First-principles data

Formula; Space group; Case; Functional; Remark; Result; lab value
Pb₂YTaS₆; C2/m, No. 12; lattice fixed to that of Pb₂BiTaS₆; PBE; doubtful; hole mass (harmonic mean over directions) 0.685 m_e; -
tungsten diphosphide; C2/m, No. 12; +1.6% [010] uniaxial strain; PET-OMat-S (machine-learned potential); -; volume 15.1 Å³ per atom; unstrained WP2 (C2/m): volume = 14.60 Å³/atom (diffraction)
SbTe₄; P4/mcc, No. 124; -; PBE; -; volume 33.8 Å³ per atom; -
Ga2AsCl; Pmn21; +2% biaxial strain in the (001) plane, other dimensions held; HSE06@PBE; -; computed smallest direct gap 1.348 eV; -
B2 rubidium bromide; -; -; PBEsol; -; hole mass (harmonic mean over directions) 1.095 m_e; -
RuTe2; Pa-3; -; PBEsol; doubtful; formation energy -0.31 eV per atom; formation enthalpy = -121.1 kJ/mol, or -0.4184 eV/atom (powder, 298.15 K, Knudsen effusion mass spectrometry at 860-1030 K)
Ag4I3Cl; Pm-3m; -; LAK; -; computed band gap 1.04 eV; -
IrInBi; F-43m, No. 216; -; PBE; -; volume 23.6 Å³ per atom; -
magnesium aluminium hydride; -; free-standing 2D crystal; HSE06; -; computed smallest direct gap 6.155 eV; -
Ga₂InN₃; P-3m1, No. 164; -; PET-OMat-S (machine-learned potential); -; bulk modulus 188 GPa; -
strontium tin oxide; Imma, No. 74; -4.5% biaxial strain in (001), no Poisson relaxation; PBEsol; -; "mean distance to the nearest neighbour 2.084 Å; shortest distance from Sr to its first shell of neighbours 2.401 Å; longest distance from Sr to its first shell of neighbours 2.513 Å"; -
TiCo; R-3m, No. 166; -; MEAM (force field); doubtful: it relaxed to a cell whose proportions differ from the given one's by over 8%; volume 13.3 Å³ per atom; -